DFT results

hybrid DFT (HSE06) predicts that BeHgS2 (P-4m2) has a calculated band gap Eg of 2.10 eV.

DFT (r2SCAN) gives In2Na (P6_3/mmc) an enthalpy of formation of -0.23 eV atom⁻¹.

DFT (PBEsol) gives C2SiTi (P3m1) (+2% uniaxial strain along [1-100], other dimensions held) an energy relative to the unstrained structure of 4.643 meV per atom and a σ_uniaxial (tensile > 0) of 6.701 GPa.

DFT (PBEsol) gives α-titanium (P6_3/mmc) (at 3 GPa) a ρ(300 K) of 49.3 uOhm cm. In the lab, Ti (α, hcp, P63/mmc) at ambient pressure shows a resistivity of 42 μΩ cm (293 K).

DFT (PBEsol) gives Co2HfSi2 (I4/mmm) a density of electronic states g(E) within roughly 0.2 eV on either side of the Fermi level of 0.509 states/eV per atom, a GH of 114.4 GPa, a Young's modulus (Voigt–Reuss–Hill average) of 289.9 GPa, an elastic tensor component C11 of 327.2 GPa, an elastic tensor component C12 of 141.0 GPa and an elastic tensor component C13 of 142.8 GPa.

DFT (PBE) gives zinc-blende InP (F-43m) (-0.75% biaxial strain in the (111) plane) an average volume per atom of 26.0 Å3/atom. In the lab, unstrained InP (F-43m) shows a volume of 25.27 Å³/atom (diffraction).

PET-OMAD-S (machine-learned potential) predicts that CNb2Si (P-6m2) has a wavenumber of the lowest-lying optical phonon at the Brillouin zone centre (negative if imaginary) of 159.1 1/cm.

PET-MAD-S 1.6 (machine-learned potential) gives ordered Mg0.5Zn0.5O (P4/mmm) (+1.6% biaxial strain in the (110) plane) an energy relative to the unstrained structure of 4.107 meV per atom and an avg. in-plane stress (+ = tension) of 4.138 GPa.

DFT-LDA gives AgLiMgSn (F-43m) an elastic tensor component C44 of 50.29 GPa and a Poisson's ratio νH in the Hill approximation of 0.356.

PET-OMAD-S (machine-learned potential) predicts that hexagonal niobium diboride has an elastic tensor component C44 of 219.6 GPa, a Γ-point frequency of the computational cell's topmost phonon branch of 764.6 1/cm, a Poisson's ratio νH in the Hill approximation of 0.207, a polycrystalline longitudinal elastic wave velocity vl of 8.462 km s⁻¹, a shear sound speed (polycrystalline) of 5.145 km s⁻¹ and an elastic-constant Debye temperature TD of 810.2 K. When NbB2 (P6/mmm) is measured, the Debye temperature is 701 K.

GW (G0W0 from PBEsol) gives gallium monophosphide (at 1 GPa) a calculated band gap Eg of 2.03 eV. Measurements on GaP (zincblende, F-43m) at ambient pressure find a band gap of 2.25 eV (300 K).

DFT (PBEsol) predicts that cubic disodium sulfide has a calculated minimum direct energy gap of 2.417 eV.

DFT (PBEsol) predicts that gamma-MoC (P-6m2) (at 10 GPa) has a density of electronic states g(E) within roughly 0.2 eV on either side of the Fermi level of 0.204 states/eV per atom, a ⟨vF⟩ of 5.868 10⁵ m/s, an intraband plasma frequency ωp (isotropic average) of 4.402 eV, a bare in-plane plasma frequency ωp,ab of 4.559 eV, a free-carrier plasma energy in the c direction of 4.069 eV and a ρ0λ averaged over transport directions of 15.78 10⁻¹⁶ Ω m².

PW91 gives vanadium dihydride (Fm-3m) (on the lattice of NbH2) a density of electronic states g(E) within roughly 0.2 eV on either side of the Fermi level of 0.671 states/eV per atom, a ⟨vF⟩ of 2.616 10⁵ m/s and a max. atomic spin moment ms of 0.000 μB.

PET-OMAD-S (machine-learned potential) gives D022 vanadium trialuminide (+1.5% uniaxial strain along [110]) an energy relative to the unstrained structure of 2.372 meV per atom and a σ_uniaxial (tensile > 0) of 3.489 GPa.

DFT (PBEsol) gives AlB2-type tantalum diboride (P6/mmm) a bulk elastic modulus of 320 GPa. In experiments on it, the bulk modulus is 336.3 GPa (AlB2-type hexagonal, powder, equation of state from high-pressure X-ray diffraction).

PET-OMat-S+D3(BJ) (machine-learned potential) predicts that cubic boron monoarsenide (-1.5% biaxial strain in the (001) plane) has an average lattice thermal conductivity at 300 K of 1097 W m⁻¹ K⁻¹, an in-plane (⊥ c) lattice thermal conductivity at 300 K of 1092 W m⁻¹ K⁻¹, a κL,c(300 K) of 1108 W m⁻¹ K⁻¹ and a direction-averaged lattice contribution to the thermal conductivity at 300 K with every element isotopically pure of 1232 W m⁻¹ K⁻¹. In experiments on unstrained BAs (F-43m), the thermal conductivity is 1500 W/(m K) (295 K, nanosecond TDTR) and the thermal conductivity is 1200 W/(m K) (300 K). In experiments on unstrained BAs (zincblende, F-43m), the thermal conductivity is 1260 W/(m K) (single crystal, 298 K, isotopically pure 10B, highest of many spots, time-domain thermoreflectance).

PET-OMAD-S (machine-learned potential) gives ordered Ba0.25Sr0.75Cl2 (Pm-3m) a bulk elastic modulus of 36 GPa.

DFT (PBEsol) gives AsNbSi (P4/nmm) (at 6 GPa) a density of electronic states g(E) within roughly 0.2 eV on either side of the Fermi level of 0.185 states/eV per atom, an intraband plasma frequency ωp (isotropic average) of 2.281 eV, a bare in-plane plasma frequency ωp,ab of 2.269 eV, a free-carrier plasma energy in the c direction of 2.304 eV, a ρ0λ averaged over transport directions of 41.62 10⁻¹⁶ Ω m² and a product of resistivity and electron mean free path in the ab plane of 41.30 10⁻¹⁶ Ω m².

DFT (PBEsol) gives ordered Ga0.25Al0.75Sb (P-4m2) a bulk elastic modulus of 53 GPa.

DFT (r2SCAN) predicts that CsCl-type TaW has an average volume per atom of 16.8 Å3/atom.

DFT (r2SCAN) gives alpha-nickel sulphide (at 15 GPa) a product of resistivity and electron mean free path in the ab plane of 14.68 10⁻¹⁶ Ω m² and a (ρλ)_c of 7.135 10⁻¹⁶ Ω m².

DFT (PBEsol) gives Cr3Mo (Fm-3m) a bulk elastic modulus of 277 GPa.

optB88-vdW gives rock-salt LaS (Fm-3m) a density of electronic states g(E) within roughly 0.2 eV on either side of the Fermi level of 0.499 states/eV per atom and a ⟨vF⟩ of 8.180 10⁵ m/s.